Calculated properties

| Compound | Space group | System | Method | Result | measured |
|---|---|---|---|---|---|
| Ta$_{2}$ZrC$_{3}$ | I4/mmm, tetragonal | - | PBEsol | ρ 11.79 g/cm3; mean nearest-neighbor separation 2.225 Å; length of lattice vector a 3.193 Å; lattice constant c 13.51 Å; average distance from the Ta site to its 6 nearest neighbors 2.249 Å | - |
| Si$_{3}$HfCN$_{3}$ | P4mm, tetragonal | - | PBEsol | ρ 7.011 g/cm3; mean nearest-neighbor separation 1.913 Å; length of lattice vector a 2.828 Å; lattice constant c 9.380 Å; average distance from the Si site to its 6 nearest neighbors 2.068 Å | - |
| SnSi | F-43m | - | PBEsol | ρ 4.519 g/cm3; mean nearest-neighbor separation 2.597 Å; average distance from Sn to its 4 nearest neighbors 2.597 Å; average distance from Si to its 4 nearest neighbors 2.597 Å | - |
| CuIr$_{3}$ | Pm$\bar{3}$m, cubic | - | PBEsol | ρ 19.54 g/cm3; mean nearest-neighbor separation 2.679 Å; length of lattice vector a 3.789 Å; average distance from Ir to its 12 nearest neighbors 2.679 Å; average distance from Cu to its 12 nearest neighbors 2.679 Å | - |
| beta-strontium bromide | Fm$\bar{3}$m, cubic | - | PBEsol | ρ 4.205 g/cm3; mean nearest-neighbor separation 3.166 Å; length of lattice vector a 7.312 Å; average distance from the Br site to its 4 nearest neighbors 3.166 Å | SrBr2 (P4/n): density = 4.22 g/cm³ (288 to 298 K) |
| bcc tungsten | - | - | PBEsol | ρ 19.44 g/cm3; mean nearest-neighbor separation 2.732 Å; length of lattice vector a 3.155 Å; average distance from the W site to its 8 nearest neighbors 2.732 Å | density = 19.25 g/cm³ (bcc, 293 K, X-ray diffraction), a = 3.16 Å (powder, Debye-Scherrer X-ray diffraction) |
| CaGeN$_{2}$ | R$\bar{3}$m, rhombohedral | - | PBEsol | ρ 3.389 g/cm3; mean nearest-neighbor separation 1.881 Å; length of lattice vector a 3.715 Å; lattice constant c 17.30 Å; average distance from the Ge site to its 2 nearest neighbors 1.689 Å | - |
| NaCl-type rubidium bromide | - | - | PBEsol | ρ 3.430 g/cm3; mean nearest-neighbor separation 3.421 Å; length of lattice vector a 6.842 Å; average distance from the Br site to its 6 nearest neighbors 3.421 Å | density = 3.35 g/cm³ (face-centred cubic), a = 6.88 Å (rock salt) |
| RuIr | R$\bar{3}$m, rhombohedral | - | PBEsol | ρ 17.77 g/cm3; mean nearest-neighbor separation 2.681 Å; length of lattice vector a 2.681 Å; lattice constant c 13.21 Å; average distance from the Ir site to its 12 nearest neighbors 2.686 Å | - |
| Y$_{3}$ScSb$_{4}$ | Pm$\bar{3}$m, cubic | - | PBEsol | ρ 5.984 g/cm3; mean nearest-neighbor separation 3.026 Å; length of lattice vector a 6.052 Å; average distance from Y to its 6 nearest neighbors 3.026 Å; average distance from Sc to its 6 nearest neighbors 3.026 Å | - |
| SrAu$_{2}$Si$_{2}$ | I4/mmm, tetragonal | - | PBEsol | ρ 9.210 g/cm3; mean nearest-neighbor separation 2.641 Å; length of lattice vector a 4.388 Å; lattice constant c 10.07 Å; average distance from the Au site to its 4 nearest neighbors 2.565 Å | a = 4.37, c = 10.14 Å (single crystal, single-crystal X-ray diffraction) |
| antifluorite rubidium selenide | - | under biaxial strain of +0.75% in the (001) plane | r2SCAN | ρ 3.151 g/cm3; mean nearest-neighbor separation 3.497 Å; distance from rubidium to the closest atom in its first coordination shell 3.497 Å; distance from Rb to its farthest first-shell neighbor 3.497 Å; strain perpendicular to the (001) plane -0.587 % | unstrained Rb2Se (cubic, Fm-3m): density = 3.22 g/cm³ (298 K) |
| SrCaS$_{2}$ | P4/mmm, tetragonal | - | PBEsol | ρ 3.240 g/cm3; mean nearest-neighbor separation 2.907 Å; average distance from Sr to its 6 nearest neighbors 2.908 Å; average distance from Ca to its 6 nearest neighbors 2.908 Å | - |
| HfTi$_{3}$N$_{4}$ | P$\bar{6}$m2, hexagonal | - | PBEsol | ρ 7.969 g/cm3; mean nearest-neighbor separation 2.135 Å; length of lattice vector a 2.972 Å; lattice constant c 10.30 Å; average distance from the Ti site to its 6 nearest neighbors 2.127 Å | - |
| TlI | Fm-3m | - | PBEsol | ρ 6.782 g/cm3; mean nearest-neighbor separation 3.436 Å; length of lattice vector a 6.871 Å; average distance from the I site to its 6 nearest neighbors 3.436 Å | TlI (phase not stated): density = 7.1 g/cm³ (one of two forms listed, form not named) |
| MgAu | P4/nmm | - | r2SCAN | ρ 9.995 g/cm3; mean nearest-neighbor separation 2.742 Å; length of lattice vector a 3.589 Å; lattice constant c 5.709 Å; average distance from the Mg site to its 14 nearest neighbors 3.109 Å | - |
| alpha-tin | - | under biaxial strain of -1.5% in the (001) plane | PBEsol | ρ 5.718 g/cm3; mean nearest-neighbor separation 2.819 Å; distance from tin to the closest atom in its first coordination shell 2.819 Å; distance from Sn to its farthest first-shell neighbor 2.819 Å; strain perpendicular to the (001) plane 1.590 % | unstrained Sn (gray tin, Fd-3m): density = 5.75 g/cm³ |
| B2 TiRu | - | under biaxial strain of +0.5% in the (001) plane | PBEsol | ρ 8.691 g/cm3; mean nearest-neighbor separation 2.644 Å; distance from titanium to the closest atom in its first coordination shell 2.644 Å; distance from Ti to its farthest first-shell neighbor 2.644 Å; strain perpendicular to the (001) plane -0.302 % | - |
| gamma-Cu3Sn | Fm-3m | - | r2SCAN | ρ 9.133 g/cm3; mean nearest-neighbor separation 2.634 Å; length of lattice vector a 6.082 Å; average distance from the Sn site to its 8 nearest neighbors 2.634 Å | a = 6.117 Å (D0_3); Cu3Sn (orthorhombic Cu3Ti type, Pmmn): density = 8.9 g/cm³ |
| TaNbAl$_{2}$ | Fm$\bar{3}$m, cubic | - | PBEsol | ρ 8.318 g/cm3; mean nearest-neighbor separation 2.770 Å; length of lattice vector a 6.397 Å; average distance from the Al site to its 8 nearest neighbors 2.770 Å | - |
| InGa$_{3}$Sb$_{4}$ | P$\bar{4}$3m, cubic | - | PBEsol | ρ 5.598 g/cm3; mean nearest-neighbor separation 2.679 Å; length of lattice vector a 6.219 Å; average distance from Ga to its 4 nearest neighbors 2.665 Å; average distance from In to its 4 nearest neighbors 2.781 Å | - |
| Rh3Cu | P-6m2 | - | PBEsol | ρ 11.76 g/cm3; mean nearest-neighbor separation 2.624 Å; length of lattice vector a 2.659 Å; lattice constant c 8.582 Å; average distance from the Rh site to its 12 nearest neighbors 2.653 Å | - |
| 211 MAX phase Nb$_{2}$AlC | - | - | PBEsol | ρ 6.516 g/cm3; mean nearest-neighbor separation 2.340 Å; length of lattice vector a 3.091 Å; lattice constant c 13.85 Å; average distance from the Al site to its 12 nearest neighbors 2.973 Å | density = 6.44 g/cm³ (ceramic), a = 3.1, c = 13.8 Å (MAX phase) |
| Ca$_{4}$S$_{3}$O | Pm$\bar{3}$m, cubic | - | PBEsol | ρ 2.750 g/cm3; mean nearest-neighbor separation 2.740 Å; length of lattice vector a 5.480 Å; average distance from O to its 6 nearest neighbors 2.740 Å; average distance from S to its 6 nearest neighbors 2.740 Å | - |
| GaAl2SbP2 | P3m1 | - | PBEsol | ρ 3.688 g/cm3; mean nearest-neighbor separation 2.411 Å; length of lattice vector a 4.020 Å; lattice constant c 9.889 Å; average distance from the Sb site to its 4 nearest neighbors 2.583 Å | - |
| Nb (niobium) | Im$\bar{3}$m, cubic | under biaxial strain of +0.75% in the (001) plane | PBEsol | ρ 8.734 g/cm3; mean nearest-neighbor separation 2.842 Å; distance from niobium to the closest atom in its first coordination shell 2.842 Å; distance from Nb to its farthest first-shell neighbor 2.842 Å; strain perpendicular to the (001) plane -0.844 % | unstrained Nb (cubic, Im-3m): density = 8.57 g/cm³ (298 K) |
| MgZnSSe | P3m1 | - | PBEsol | ρ 3.708 g/cm3; mean nearest-neighbor separation 2.419 Å; length of lattice vector a 3.973 Å; lattice constant c 6.577 Å; average distance from the Mg site to its 4 nearest neighbors 2.489 Å | - |
| famatinite-type InGa$_{3}$P$_{4}$ | I$\bar{4}$2m, tetragonal | - | r2SCAN | ρ 4.323 g/cm3; mean nearest-neighbor separation 2.384 Å; length of lattice vector a 5.566 Å; lattice constant c 11.11 Å; average distance from the P site to its 4 nearest neighbors 2.410 Å | - |
| body-centered cubic molybdenum | - | - | PBEsol | ρ 10.38 g/cm3; mean nearest-neighbor separation 2.712 Å; length of lattice vector a 3.132 Å; average distance from the Mo site to its 8 nearest neighbors 2.712 Å | density = 10.2 g/cm³ (cubic), a = 3.14 Å (bcc, 293 K) |
| cubic boron arsenide | F$\bar{4}$3m, cubic | under biaxial strain of -1.5% in the (001) plane | PBEsol | ρ 5.350 g/cm3; mean nearest-neighbor separation 2.052 Å; distance from arsenic to the closest atom in its first coordination shell 2.052 Å; distance from As to its farthest first-shell neighbor 2.052 Å; strain perpendicular to the (001) plane 0.789 % | unstrained BAs (zincblende, F-43m): density = 5.22 g/cm³ (300 K) |
| WN (tungsten mononitride) | P6$_{3}$/mmc, hexagonal | - | PBEsol | ρ 16.29 g/cm3; mean nearest-neighbor separation 2.177 Å; length of lattice vector a 2.878 Å; lattice constant c 5.624 Å; average distance from the W site to its 6 nearest neighbors 2.177 Å | WN (hexagonal, P-6m2): density = 15940 kg/m³, or 15.94 g/cm³ |
| AlB2-type vanadium diboride | P6/mmm, hexagonal | - | PBEsol | ρ 5.241 g/cm3; mean nearest-neighbor separation 1.907 Å; length of lattice vector a 2.981 Å; lattice constant c 2.986 Å; average distance from the V site to its 12 nearest neighbors 2.279 Å | density = 5.07 g/cm³ (hexagonal, theoretical (X-ray) density), a = 2.998 Å |